Simulation summary

hexagonal HfS2 [P6_3mc] by PET-OMat-S+D3(BJ) (machine-learned potential) => V/N 21.8 A^3/atom
rhombohedral InGa3O6 [R-3], R-3 order with 50% unlike pairs by PBEsol => formation energy per atom -1.85 eV/atom
monoclinic HfTiO4 [Pc] by HSEsol => calculated band gap E_g 4.72 eV; vs experiment: HfTiO4 (orthorhombic, Pbcn): optical gap = 3.42 eV (nanostructure, nanocrystalline sputtered film, allowed indirect transition, optical transmission)
monoclinic Ge2Si [C2/m] by PBE => V/N 22.7 A^3/atom
ZrSi2 [Fddd], -3% biaxial strain in the (001) plane by PET-OMAD-S (machine-learned potential) => ΔE vs. the undeformed cell 24.88 meV atom⁻¹, mean in-plane stress (negative in compression) -8.798 GPa
thiospinel NiCo2S4 by PBEsol => a 9.196 Å, volumetric mass density 5.207 g/cc, mean distance to the closest neighbouring atom 2.159 Å, minimum first-shell distance around S 2.136 Å, largest S–ligand distance in the first coordination shell 2.219 Å; vs experiment: a = 9.387 Å (X-ray powder diffraction)
cubic K2PtI6 by PBEsol => calculated band gap E_g 0.16 eV; vs experiment: K2PtI6 (P4/mnc): optical gap = 1.36 eV (powder)
wurtzite InSb [P6_3mc], +1% biaxial strain in the (11-20) plane by MACE-MPA-0 (machine-learned potential) => softest optical mode frequency at q = 0 (negative if unstable) 35.76 cm⁻¹
GeC [P63/mmc] by PBE+D3(BJ) => V/N 17.6 A^3/atom
Sr2NbTiO6 [P4/mmm], -0.5% biaxial strain in the (001) plane by PBEsol => DOS near E_F (about ±0.2 eV) 0.206 states/eV per atom, ΔE vs. the undeformed cell 0.806 meV atom⁻¹, mean in-plane stress (negative in compression) -2.078 GPa
trigonal Cd2PI [P3m1], +2% uniaxial strain along [11-20] by MACE-MPA-0 (machine-learned potential) (remark: without LO-TO splitting) => highest-frequency Γ mode without LO–TO splitting 294 cm⁻¹
cubic ScIn3N4 [Pm-3m], -4.5% biaxial strain in the (001) plane by HSE06 => calculated band gap E_g 1.34 eV
Mo3Fe3Al2C2 [P-4m2], at 8 GPa by LAK => net spin moment 0.76 μB per atom
TaWNbP3 [P3m1] by MACE-MPA-0 (machine-learned potential) (remark: without LO-TO splitting) => highest-frequency Γ mode without LO–TO splitting 288 cm⁻¹
monoclinic PdNi3Ge2Si2 [Pm] by SevenNet-l3i5 (machine-learned potential) => formation energy per atom -0.43 eV/atom
monoclinic In2Al3As4Sb [Cm], on the lattice of Ga2Al3As4Sb by LDA => electron effective mass 0.08 m₀